DFT results

Sb$_2$SeTe$_2$ [Cm]
functional: PBE+D3(BJ)
remark: doubtful: the gap is so narrow that the bands may be crossed or inverted
computed VBM–CBM gap: 0.03 eV
expt.: Sb2SeTe2 (R-3m): band gap = 0.34 eV (296 K, optical transmission)

SbSn$_2$ [P2]
functional: DFT-PBEsol
average distance from the Sb site to its 6 nearest neighbors: 3.096 Å

ZnAl$_2$S$_4$ [Fd$\bar{3}$m]
functional: HSE06@PBE
computed min. direct gap: 3.439 eV

Pt$_3$Ge [Pm$\bar{3}$m], lattice fixed to that of Pt$_3$Sn
functional: DFT-PBEsol
bulk modulus B: 162 GPa

LaB6 [Pm-3m], +1.5% uniaxial strain along [001]
functional: PBEsol+D3(BJ)
computed VBM–CBM gap: 0.00 eV

ThPt$_2$Ge$_2$ [P4/nmm], (001) plane strained biaxially by +2%
functional: PET-OMat-S (machine-learned potential)
energy difference ΔE with respect to the unstrained lattice: 5.173 meV per atom
average of the two in-plane principal stresses (tension taken as positive): 2.018 GPa

TiVC$_2$ [Pmmm]
functional: DFT-PBE
remark: without LO-TO splitting
highest optical phonon frequency at Γ: 661 1/cm

HgPbSSe [Pmm2]
functional: DFT-HSE06
computed VBM–CBM gap: 1.00 eV

ordered AuGa$_{0.5}$Al$_{1.5}$ [Pmmm], lattice fixed to that of Cu$_2$GaAl$_3$
functional: DFT-PBE
mean nearest-neighbor separation: 2.523 Å
average distance from the Au site to its 8 nearest neighbors: 2.524 Å

ZrTaNbN3 [C2/c], +0.5% uniaxial strain along [001]
functional: DFT-PBE
a-axis lattice constant: 5.541 Å
lattice parameter b: 9.374 Å
unit cell dimension c: 5.482 Å
ρ: 9.994 g cm⁻³
mean nearest-neighbor separation: 2.196 Å
shortest Nb nearest-neighbour distance: 2.224 Å

ordered GaP$_{0.75}$Sb$_{0.25}$ [Amm2]
functional: WC
volume: 22.5 Å3/atom

LaYGa2O6 [R32]
functional: SCAN
computed VBM–CBM gap: 4.54 eV

GdAgAl$_3$ [I4mm]
functional: PW91
remark: doubtful
N(E) within ~0.2 eV of E$_F$: 0.285 states/eV per atom
spin polarisation near the Fermi level: -23.84 %

TaCr$_2$V$_2$N$_5$ [R3m], pressurized to 4 GPa
functional: DFT-PBE
remark: doubtful
N(E) within ~0.2 eV of E$_F$: 0.642 states/eV per atom
spin polarisation near the Fermi level: -6.56 %
highest spin moment of any atom: 2.508 μB

Co2FeAl [Fm-3m]
functional: LAK
net magnetization: 1.26 Bohr magnetons per atom
expt.: saturation moment per atom = 1.175 μB (polycrystal, 10 K, M-H loop)

Ge$_2$NPO [Cc], (001) plane strained biaxially by +1.2%
functional: DFT-PBEsol
a-axis lattice constant: 9.608 Å
lattice parameter b: 6.273 Å
unit cell dimension c: 5.594 Å
ρ: 4.091 g cm⁻³
mean nearest-neighbor separation: 1.905 Å
shortest P nearest-neighbour distance: 2.281 Å

2H-AlN
functional: DFT-PBEsol
volume: 10.5 Å3/atom
expt.: volume = 10.43 Å³/atom (diffraction)

BaCaHf2O6 [Fm-3m]
functional: DFT-PBEsol
bulk modulus B: 177 GPa

Ga$_3$AlN$_3$Sb [P3m1]
functional: DFT-PBEsol
remark: without LO-TO splitting
highest optical phonon frequency at Γ: 711 1/cm

NbAlN [P4/nmm]
functional: BLYP
N(E) within ~0.2 eV of E$_F$: 0.381 states/eV per atom

rocksalt HfN
functional: SCAN
volume: 11.4 Å3/atom
expt.: volume = 11.53 Å³/atom (diffraction)

PtAl4 [C2/m], at 10 GPa
functional: rSCAN
N(E) within ~0.2 eV of E$_F$: 0.280 states/eV per atom

TiSiO$_4$ [F$\bar{4}$3m], lattice fixed to that of ZrSiO$_4$
functional: DFT-HSE06
computed VBM–CBM gap: 5.04 eV

PbZnS$_2$ [P$\bar{6}$m2]
functional: rVV10
formation energy per atom: -0.53 eV/atom

LaAl2Ge2 [P-3m1]
functional: DFT-PBEsol
formation energy per atom: -0.49 eV/atom

beta-MoGe$_2$ [I4/mmm], (001) plane strained biaxially by +0.5%
functional: PET-MAD-S 1.6 (machine-learned potential)
remark: without LO-TO splitting
highest optical phonon frequency at Γ: 253 1/cm

In$_2$AlSb$_3$ [I$\bar{4}$m2], (001) plane strained biaxially by -0.5%
functional: DFT-PBEsol
volume: 32.6 Å3/atom

BiRuO$_3$ [R3c]
functional: MACE-MPA-0 (machine-learned potential)
C44: 48.17 GPa

MnGe$_4$Se$_2$Te$_3$ [I4mm], uniaxial strain ε = +1% along [001]
functional: DFT-PBE
remark: doubtful
net magnetization: 0.49 Bohr magnetons per atom

ordered Hf$_{0.375}$Ti$_{0.625}$Si [Pmm2]
functional: DFT-r2SCAN
distance from Hf to its farthest first-shell neighbor: 3.060 Å

IrTe$_2$ [P$\bar{3}$m1]
functional: r²SCAN+rVV10
N(E) within ~0.2 eV of E$_F$: 0.577 states/eV per atom
⟨v$_F$⟩: 5.572 10⁵ m/s

NaBiO$_2$ [R$\bar{3}$m]
functional: PBE0@PBE
computed VBM–CBM gap: 2.59 eV